Simulation summary

CaBiO3 [C2/c], neutral O vacancy (site 2 of 3), 40-atom supercell | N12-SX | calculated largest eigenvalue gap in the neighborhood of the Fermi level 1.715 eV | calculated energy gap between occupied and unoccupied states 1.715 eV
Na2NiO2 [Immm], with -0.5% equibiaxial strain parallel to (100) in the ordered crystal's frame | LDA | calculated largest eigenvalue gap in the neighborhood of the Fermi level 0.523 eV | calculated energy gap between occupied and unoccupied states 0.523 eV
Sr2ZnO3 [Pnma] | HSE06 | calculated largest eigenvalue gap in the neighborhood of the Fermi level 4.300 eV | calculated energy gap between occupied and unoccupied states 4.300 eV
InGaSTe [Pm], neutral S vacancy (next to 1 Ga and 2 In), 32-atom supercell | r²SCAN | calculated largest eigenvalue gap in the neighborhood of the Fermi level 0.635 eV | calculated energy gap between occupied and unoccupied states 0.635 eV
GaAl3N3P [Cm] | r²SCAN+D4 | calculated largest eigenvalue gap in the neighborhood of the Fermi level 0.567 eV | calculated energy gap between occupied and unoccupied states 0.567 eV
Ba5Ta4O15 [P-3m1] | SCAN0 | calculated largest eigenvalue gap in the neighborhood of the Fermi level 5.748 eV | calculated energy gap between occupied and unoccupied states 5.748 eV [expt.: band gap = 3.98 eV (powder, UV-vis diffuse reflectance)]
GaAl5As3Sb3 [P3m1], Ge substituting for As (next to 1 Al and 3 Ga), 1 of 12 replaced | HSE06 | calculated largest eigenvalue gap in the neighborhood of the Fermi level 1.022 eV | calculated energy gap between occupied and unoccupied states 0.000 eV
SiO2 (silica) [Ibam] | LDA | calculated largest eigenvalue gap in the neighborhood of the Fermi level 5.617 eV | calculated energy gap between occupied and unoccupied states 5.617 eV [expt.: SiO2 (phase not stated): band gap = 9.0 eV (300 K)]
Mg2MnSe3 [Cm], neutral Mn vacancy, 30-atom supercell | HSE06 (remark: not the ground state) | calculated largest eigenvalue gap in the neighborhood of the Fermi level 2.277 eV | net spin magnetisation per cell 18 μ_B | maximum local spin moment 4.470 μ_B
MgAg2SnTe4 [I-4] | r²SCAN | calculated largest eigenvalue gap in the neighborhood of the Fermi level 0.653 eV | calculated energy gap between occupied and unoccupied states 0.653 eV
Ge3Si3N8 [R3] | GW (G₀W₀@r²SCAN) | calculated largest eigenvalue gap in the neighborhood of the Fermi level 4.942 eV | calculated energy gap between occupied and unoccupied states 4.942 eV
Rh2O3(II)-type alumina, Mo substituting for Al, 6.25% Mo doping | HSE06 | calculated largest eigenvalue gap in the neighborhood of the Fermi level 3.822 eV | calculated energy gap between occupied and unoccupied states 3.822 eV | net spin magnetisation per cell 3 μ_B [expt.: undoped Al2O3 (phase not stated): band gap = 8.7 eV]
Ba4PtO6 [R-3c], Fe substituting for Pt, 1 of 4 replaced | DD-r²SCANH (remark: doubtful: the run may have ended in a false, metastable or unconverged electronic or spin state) | calculated largest eigenvalue gap in the neighborhood of the Fermi level 2.981 eV | calculated energy gap between occupied and unoccupied states 0.000 eV
Pb3Zr2TiO9 [Cm], Bi substituting for Pb (7-fold site), 1 in 9 | PBEsol (remark: doubtful: the moment doesn't fit the electron count, so bands are partly filled on this k-mesh) | calculated largest eigenvalue gap in the neighborhood of the Fermi level 2.313 eV | calculated energy gap between occupied and unoccupied states 0.000 eV
Ga4Al3N7 [Cm], Mn substituting for Al (site 2 of 3), 16.7% Mn doping | TM | calculated largest eigenvalue gap in the neighborhood of the Fermi level 1.254 eV | calculated energy gap between occupied and unoccupied states 1.254 eV
In5Ga3Se4S4 [P1] | HSE06+D3(BJ) | calculated largest eigenvalue gap in the neighborhood of the Fermi level 1.238 eV | calculated energy gap between occupied and unoccupied states 1.238 eV